Simulation summary

| Formula | Symmetry | System | measured | Method | Remark | Computed Eg [eV] |
|---|---|---|---|---|---|---|
| Ce₂O₂Cl₅ | Cmmm | - | - | PBEsol+D3(BJ)-ATM | - | 0.00 |
| rhombohedral lanthanum aluminate | R3̄c | biaxially strained by +1% in the (101̄0) plane | unstrained LaAlO3 (R-3c): band gap = 5.6 eV (single crystal, optical measurement) | HSE06 hybrid DFT | - | 5.32 |
| Mn-Cu-Zn compound MnCu₂Zn | P4/mmm | - | - | HSE06 hybrid DFT | - | 0.00 |
| Ga₄NPAs₂ | C2 | - | - | HSE06 hybrid DFT | - | 0.81 |
| NiRuCu3 | Imm2 | +2.25% shear strain between [010] and [100] | - | HISS | - | 0.00 |
| calcium copper iron germanide CaCuFeGe₂ | I4̄m2 | - | - | AM05 | not the ground state | 0.00 |
| ordered Zr₀.₅Ti₀.₅FeIrAl | P4̄m2 | - | - | HSE06 hybrid DFT | - | 1.64 |
| Ga₅InP₂Sb₄ | P3m1 | biaxially strained by +1.5% in the (0001) plane | - | HSE06 hybrid DFT | - | 0.00 |
| SnPb₃Se₃Te | Amm2 | biaxially strained by -2% in the (001) plane | - | WC | - | 0.00 |
| Nb-Pt compound NbPt₃ | Pm3̄m | under uniaxial strain of +1.5% in the [001] direction, other dimensions fixed | - | HSE06 hybrid DFT | - | 0.00 |
| Ti3ZrC3 | Cmcm | - | - | HISS | - | 0.00 |
| CrTlO₂Cl₂ | Pmm2 | non-spin-polarized | - | SCAN+rVV10 | - | 0.00 |
| Ag₃Ti₃Hf₃Hg₂Mg | Cmm2 | - | - | optB86b-vdW | - | 0.00 |
| calcium cadmium niobium oxide CaCdNb₄O₁₂ | C2/m | -0.5% [010] uniaxial strain | - | MS-B86bl | - | 3.59 |
| ordered Hf₀.₂Zr₀.₈Zn | P4/mmm | under uniaxial strain of +1.6% in the [100] direction, other dimensions fixed | - | r2SCAN meta-GGA | - | 0.00 |
| Be3PbS4 | P-43m | - | - | DD-r²SCANH | - | 1.63 |
| Co-Pt compound CoPt₅ | C2/m | under 16 GPa | - | LDA+SOC | - | 0.00 |
| Nb6AlAu | Pm-3 | - | - | HSE06 hybrid DFT | - | 0.00 |
| Cr-Al compound Cr₄Al₃ | I4/mmm | biaxially strained by +1.6% in the (001) plane | - | TASK | - | 0.00 |
| Sc6AlGaO | I-4m2 | - | - | HSE03+SOC | - | 0.00 |
| PtSn4-type Sn₄Ir | - | biaxially strained by -3.6% in the (010) plane | unstrained Sn4Ir (I41/acd): band gap = 0 eV (a metal, no gap) | TM | - | 0.00 |
| sodium beryllium lead phosphide Na₂BePbP₂ | P3m1 | biaxially strained by -1% in the (0001) plane | - | DFT (PBEsol) | doubtful: the gap is so narrow that the bands may be crossed or inverted | 0.13 |
| S (sulfur) | P3₂21 | under 0.5 GPa | S (Fddd) at ambient pressure: band gap = 2.65 eV (298 K) | GW (G₀W₀@PBE) | - | 3.51 |
| Cs3NbO8 | I-42m | on the lattice of Rb3NbO8 | - | DFT-LDA | - | 2.85 |
| Ir2Cu3Al3 | P3m1 | +1.5% biaxial strain in the (0001) plane | - | revTPSS | - | 0.00 |
| Ba₃As₂Bi | P6̄2m | - | - | PBEsol+D3 | - | 0.00 |
| Sc-Pt-Zn compound ScPt₂Zn | Fm3̄m | - | - | DFT-LDA | - | 0.00 |
| zirconium tungsten silicide Zr₂WSi₂ | P4/mbm | biaxially strained by +2.4% in the (001) plane | - | r2SCAN meta-GGA | - | 0.00 |
| B20 cobalt monosilicide | - | biaxially strained by -1.5% in the (110) plane | - | N12 | - | 0.00 |
| tin telluride Sn₂Te₃ | R3̄m | biaxially strained by +1.5% in the (0001) plane | - | r²SCAN+rVV10 | doubtful: it relaxed to a cell whose proportions differ from the given one's by over 8% | 0.00 |
| Zr2IrCo | R-3m | +0.75% shear strain between [110] and [001] | - | HSE06 hybrid DFT | - | 0.00 |
| MgAl2O4 spinel | Fd-3m | -1% biaxial strain in the (110) plane | - | TASK | - | 7.99 |